compound, space group, system, measured, functional, result
GeSi, #156, -, -, LAK, calculated lowest direct bandgap 1.429 eV
GaIO6Pb, #149, -, -, HSE06, calculated lowest direct bandgap 3.525 eV
chalcopyrite MgSiP2, I-42d, +1% uniaxial strain along [110], unstrained MgSiP2 (I-42d): band gap = 2.2 eV, DD-r²SCANH, calculated lowest direct bandgap 2.179 eV
PbSTe3Zn3, #160, on the lattice of HgZn3STe3, -, HSE06, calculated lowest direct bandgap 1.412 eV
Al2As5Ga2In, #119, -, -, revTPSS, calculated lowest direct bandgap 0.793 eV
B2Cl3I3, #174, at 1 GPa, -, HSE06+D3, calculated lowest direct bandgap 3.717 eV
Al4BrClI2Te4, #1, -, -, SCAN0, calculated lowest direct bandgap 3.728 eV
BaBiO2Cl, I4mm, -, "BaBiO2Cl (Cmcm): band gap = 3.71 eV (powder, UV-vis diffuse reflectance)", GW (G₀W₀@r²SCAN), calculated lowest direct bandgap 3.490 eV
barium zincate, #152, -, -, HSE06, calculated lowest direct bandgap 3.990 eV
In2SSe2, Imm2, -, -, r²SCAN+D4, calculated lowest direct bandgap 1.244 eV
Cd2Hg2ZnS5, R3m, -, -, DD-RSH-CAM, calculated lowest direct bandgap 1.454 eV
PtS4Sn, #164, +1.5% uniaxial strain along [1-100], -, SCAN0, calculated lowest direct bandgap 3.019 eV
Ba4ClSbTe2, #139, -, -, HSE06, calculated lowest direct bandgap 1.235 eV
Al5P2As3, I-4m2, +2% biaxial strain in the (110) plane, -, HSE06, calculated lowest direct bandgap 2.193 eV
GePtZr, #216, at 1.5 GPa, -, HSE06, calculated lowest direct bandgap 2.505 eV
K2O4SiSr, #121, -, -, B3LYP, calculated lowest direct bandgap 5.375 eV
K2Se3Sn, #2, -0.5% biaxial strain in the (001) plane, -, HSE06, calculated lowest direct bandgap 2.653 eV
AgCs4I3, #65, at 2 GPa, -, HSE06, calculated lowest direct bandgap 2.713 eV
o-hafnium dioxide, #29, -2% biaxial strain in the (100) plane, "unstrained HfO2 (monoclinic, P21/c): smallest direct gap = 5.61 eV (powder, 300 K, diffuse reflectance)", SCAN+rVV10, calculated lowest direct bandgap 5.088 eV
AgAsBe, #194, -, -, HSE06, calculated lowest direct bandgap 1.235 eV
RbS2Y, #194, +2.25% biaxial strain in the (10-10) plane, -, LDA, calculated lowest direct bandgap 2.647 eV
AlB2N2P, #119, +1.5% uniaxial strain along [001], -, DD-RSH-CAM, calculated lowest direct bandgap 2.419 eV
cubic cadmium peroxide, #205, -1.2% biaxial strain in the (110) plane, -, HSE06, calculated lowest direct bandgap 3.116 eV; energy difference ΔE with respect to the unstrained lattice 1.958 meV/atom; mean in-plane normal stress in the tension-positive convention -2.073 GPa
ScAlN2, P-3m1, -, -, PBEsol0, calculated lowest direct bandgap 3.110 eV